Simulation summary

1. CaCP2 (space group R-3m, no. 166): r2SCAN meta-GGA energy of formation -0.15 eV per atom
2. B2 TiRu (space group Pm-3m): PET-OMat-S (machine-learned potential) volume 14.6 Å³ per atom [measured: volume = 14.42 Å³/atom (diffraction)]
3. B3 aluminum arsenide, under 1 GPa: GW (G₀W₀@PBEsol) calculated smallest direct gap 3.021 eV [measured: AlAs (F-43m) at ambient pressure: smallest direct gap = 3.0 eV (300 K)]
4. AlBP2 (space group R3m), +1% uniaxial strain along [11-20]: DFT (PBEsol) volume 16.0 Å³ per atom
5. CuAl2 (copper dialuminide) (space group P-3m1, no. 164): r2SCAN meta-GGA resistivity from phonons at 300 K (in the basal plane) 4.097 μΩ cm, resistivity from phonons at 300 K (along c) 7.911 μΩ cm, electron-phonon coupling constant λ 0.266, electrons' mean free path at 300 K 22.46 nm [measured: CuAl2 (I4/mcm): resistivity = 6 μΩ cm; CuAl2 (θ, body-centred tetragonal, I4/mcm): resistivity = 7 μΩ cm (293 K)]
6. RhIrAl2 (space group P4/mmm, no. 123): DFT (PBE) energy of formation -0.98 eV per atom
7. Nb2CSi (space group P-6m2, no. 187): DFT (PBEsol) energy of formation -0.38 eV per atom
8. TiSiC2 (space group R3m, no. 160), uniaxial strain ∥ [1-100]: +1%: DFT (PBEsol) volume 11.6 Å³ per atom
9. Nb4CN2 (space group I4/mmm, no. 139): PET-MAD-S 1.6 (machine-learned potential) energy of formation -0.99 eV per atom
10. magnesium aluminate spinel, (001) plane strained biaxially by -1.5%: DFT (PBEsol) (remark: without LO-TO splitting) top optical phonon 757 cm⁻¹ [measured: unstrained MgAl2O4 (cubic spinel, Fd-3m): highest zone-centre phonon = 782 cm⁻¹ (single crystal, Raman spectroscopy)]
11. ordered Mg0.5Zn0.5O (space group P-4m2, no. 115): DFT (PBE) volume 12.5 Å³ per atom
12. TaNbC (space group P3m1, no. 156), same cell size and shape as TaNbN: r2SCAN meta-GGA resistivity at 300 K 16.3 μΩ cm
13. NbIn3 (space group Fm-3m, no. 225): PET-OMAD-S (machine-learned potential) (remark: doubtful: the cell and its end members may not have kept one structure) energy of mixing from Nb and In in the Im-3m structure 478.2 meV/atom
14. SrAs2O6 (space group P-31m, no. 162): DFT (PBEsol) volume 12.6 Å³ per atom
15. ordered PbS0.5Se0.5 (space group P3m1, no. 156): DFT (PBEsol) elastic constant C44 35.75 GPa, Poisson's ratio (Hill average) 0.253, longitudinal speed of sound in a polycrystal 2.953 km/s, transverse speed of sound in a polycrystal 1.699 km/s, elastic Debye temperature 186.3 K
16. AlGa2P2As (space group I-4m2, no. 119): DFT (PBEsol) energy of formation -0.42 eV per atom
17. wurtzite silicon carbide, (0001) plane strained biaxially by +1%: DFT (PBE) energy relative to the unstrained cell 3.368 meV/atom, mean in-plane stress, positive in tension 5.614 GPa
18. B1 lithium fluoride, under 10 GPa: PET-OMAD-S (machine-learned potential) bulk modulus 113 GPa [measured: LiF (Fm-3m) at ambient pressure: bulk modulus = 66.5 GPa (isothermal, static compression)]
19. alpha-gallium, uniaxial strain ∥ [100]: -1%: PET-OMAD-S (machine-learned potential) volume 19.0 Å³ per atom [measured: unstrained Ga (Cmce): volume = 19.59 Å³/atom (diffraction)]
20. BN (space group F-43m), -0.5% biaxial strain in the (111) plane: DFT (PBEsol) Poisson's ratio (Hill average) 0.127, longitudinal speed of sound in a polycrystal 16.18 km/s, transverse speed of sound in a polycrystal 10.57 km/s, elastic Debye temperature 1919 K [measured: unstrained BN (cubic, F-43m): Poisson's ratio = 0.12 (polycrystal, 298 K); unstrained BN (zinc blende, F-43m): longitudinal speed of sound = 16000 m/s (orientational average, inelastic X-ray scattering), transverse speed of sound = 11200 m/s, or 11.2 km/s (orientational average, inelastic X-ray scattering); unstrained BN (zincblende, F-43m): Debye temperature = 1700 K]
21. SrZn2Sb2 (space group P-3m1, no. 164), (0001) plane strained biaxially by +4.5%: DFT (PBEsol) volume 27.8 Å³ per atom [measured: unstrained SrZn2Sb2 (P-3m1): volume = 27.06 Å³/atom (diffraction)]
22. NaCl-type cesium fluoride: GW (G₀W₀@PBEsol) calculated smallest direct gap 8.672 eV
23. L12 hafnium trialuminide: DFT (PBEsol) density 6.461 g/cm³, mean distance to the nearest neighbour 2.867 Å, lattice constant a 4.055 Å, mean distance from the Al site to its 12 nearest neighbours 2.867 Å [measured: HfAl3 (I4/mmm): density = 6.31 g/cm³ (X-ray)]
24. ordered Al0.5In0.5 (space group P4/mmm, no. 123): DFT (PBE) (remark: doubtful: it includes the strain energy of another functional's geometry) energy of mixing from In and Al in the I4/mmm structure 194.7 meV/atom
25. BAl2P2As (space group I-4m2, no. 119): revPBE mean electron mass 0.33 electron masses
26. zinc-blende ZnSe (space group F-43m, no. 216): DFT (PBEsol) mean lattice thermal conductivity at 300 K 19.07 W/(m K), mean lattice thermal conductivity at 300 K with a single isotope of each element 20.05 W/(m K) [measured: thermal conductivity = 18 W/(m K) (polycrystal, CVD)]
27. B2 ScCu (space group Pm-3m, no. 221): r2SCAN meta-GGA density of states within about 0.4 eV of the Fermi level 0.710 states/eV per atom
28. zinc-blende aluminum phosphide: DFT (PBEsol) lattice constant a 5.469 Å, density 2.353 g/cm³, mean distance to the nearest neighbour 2.368 Å, shortest distance from Al to its first shell of neighbours 2.368 Å, longest distance from Al to its first shell of neighbours 2.368 Å [measured: a = 5.467 Å, density = 2.4 g/cm³ (cubic, 300 K)]
29. B4 zinc oxide, uniaxial strain ∥ [0001]: +2.25%: PBE0@PBE calculated smallest direct gap 3.260 eV [measured: unstrained ZnO (wurtzite, P63mc): band gap = 3.37 eV (bulk)]
30. beta-Sn (space group I41/amd), -2.4% biaxial strain in the (001) plane, other dimensions held: DFT (PBEsol) mean distance to the nearest neighbour 2.952 Å, shortest distance from Sn to its first shell of neighbours 2.952 Å, longest distance from Sn to its first shell of neighbours 3.162 Å
31. ordered Hf0.5Ti0.5H2 (space group P4/mmm, no. 123): DFT-LDA bulk modulus 160 GPa
32. frankdicksonite (barium fluoride), uniaxial strain ∥ [001]: +2.4%: B3LYP calculated smallest direct gap 9.120 eV [measured: unstrained BaF2 (Fm-3m): smallest direct gap = 11.0 eV (far-UV reflectance)]